According to TPSS, rock salt ZnO (#225) (-1% strain applied along the [001] axis) has a mean atomic volume of 9.9 Å^3/atom. Measurements on unstrained ZnO (P63mc) find a volume of 11.90 Å³/atom (293 K, diffraction). At the HSE06 level, Cu2CdSnSSe3 (#8) (+2% strain applied along the [010] axis) shows a mean atomic volume of 24.1 Å^3/atom. At the vdW-DF level, RbPtO6I (#149) (-0.8% isotropic strain within the (11-20) plane) shows a strain energy per atom of 0.511 meV/atom and a direction-averaged in-plane stress σ_ip (positive for tension) of -0.593 GPa. According to MS-PBEl, Cu2CdPbSe2Te2 (#42) (under 2 GPa pressure) has an electronic DOS in a window of about ±0.2 eV centered on the Fermi energy of 0.220 states/eV per atom. At the HSE06 level, Mn2SnSe4 (#10) shows a computed electronic band gap of 0.79 eV. At the PBEsol level, K2Li2PbO4 (#12) (remark: without LO-TO splitting) shows a highest optical phonon frequency at Γ of 585 cm-1. At the LDA level, SrPd2Au4 (#139) shows an electronic DOS in a window of about ±0.2 eV centered on the Fermi energy of 0.382 states/eV per atom. According to PBEsol, HfZrGe2As2 (#99) has a lowest ω_opt(Γ) (< 0 if imaginary) of 86.08 cm-1, a ρ_ab (phonon-limited, 300 K) of 13.39 μΩ cm, a ρ_ph(300 K) along c of 74.38 μΩ cm, an electron-phonon coupling constant λ of 0.439 and an electronic mean free path at T = 300 K of 9.147 nm. According to PBEsol, Gd2B (#166) has a ΔH_f of 0.06 eV/atom. According to optB86b-vdW, AgAlSiS4 (I-4) has a ΔH_f of -0.82 eV/atom. According to r²SCAN, CuAuIn2 (P4/mmm) (at 10 GPa) (remark: without LO-TO splitting) has a highest optical phonon frequency at Γ of 229 cm-1. At the WC level, CsRbAu2Br2F4 (#8) (remark: doubtful: it relaxed to a cell whose proportions differ from the given one's by over 8%) shows a conduction-band effective mass of 7.22 m0. According to GW (G0W0 from HSE06), NaInZrF6 (P312) has a computed electronic band gap of 7.67 eV. According to r²SCAN, LiNbO3-type ZnTiO3 (-3% isotropic strain within the (0001) plane) has a strain along the (0001) plane normal of 2.900 %. According to r²SCAN, Y3Ru2Au (P4/mmm) (+3% uniaxial strain along [100]) has a lowest ω_opt(Γ) (< 0 if imaginary) of 59.04 cm-1. At the HSE06 level, IrAl (#6) (in the AgAl lattice) shows a computed electronic band gap of 0.00 eV. At the r²SCAN level, Hg2Cd3SSe4 (#44) shows a lowest ω_opt(Γ) (< 0 if imaginary) of 17.11 cm-1. At the r²SCAN level, TeS (#1) (-1% isotropic strain within the (001) plane) (remark: doubtful: it relaxed to a cell whose proportions differ from the given one's by over 8%; without LO-TO splitting) shows a highest optical phonon frequency at Γ of 428 cm-1. According to PBEsol, LaScS2 (#160) has a basal-plane resistivity scaling figure of merit (ρ_0λ) of 26.34 10⁻¹⁶ Ω m², a ρ_0 × λ (∥ c) of 47.57 10⁻¹⁶ Ω m², a polycrystalline Poisson's ratio ν (Hill average) of 0.259, a speed of sound (longitudinal, polycrystalline) of 5.748 km s⁻¹, a polycrystalline shear wave velocity of 3.279 km s⁻¹ and an elastic-constant Debye temperature T_D of 394.7 K. At the HSE06 level, Ti4ZnC2S (#187) shows a computed electronic band gap of 0.00 eV. According to vdW-DF2, Hg2Cd3S4Se (#160) (+3% isotropic strain within the (0001) plane) has a computed electronic band gap of 0.00 eV. According to r²SCAN, TiWCoCu (#47) has a cell parameter a of 3.559 angstrom, a b lattice parameter of 3.757 angstrom, a c of 3.936 angstrom, a D_calc of 11.18 g/cm³, an average nearest-neighbor distance of 2.588 angstrom and a minimum distance from Ti to its nearest neighbors of 2.588 angstrom. According to HSE06, ScInZr2O4 (#65) has a computed electronic band gap of 0.00 eV. At the optB88-vdW level, SiTeH2 (#8) (remark: without LO-TO splitting) shows a highest optical phonon frequency at Γ of 4139 cm-1.